First-principles data

DFT-r2SCAN run on TlCd2NpO6 (thallium cadmium neptunium oxide) in R3 finished: V/N = 15.6 Å3/atom
DFT-r2SCAN run on ScNiPtIn in F-43m finished: V/N = 16.4 Å3/atom
r2SCAN+rVV10 run on C7H7IO2 in P2_1 finished: V/N = 10.7 Å3/atom; vs experiment: volume 11.29 Å³/atom (100 K, diffraction)
r2SCAN+rVV10 run on C6H4Cl2N2NiO in P2/c finished: V/N = 11.4 Å3/atom; vs experiment: volume 11.98 Å³/atom (293 K, diffraction)